DFT results

r2SCAN gives O6 Sn1 Ta2 (space group C2/m, No. 12) (under biaxial strain of -1.6% in the (001) plane) a volume of 14.3 Å³/atom. When unstrained O6 Sn1 Ta2 (Cc) is measured, the volume is 12.85 Å³/atom (diffraction).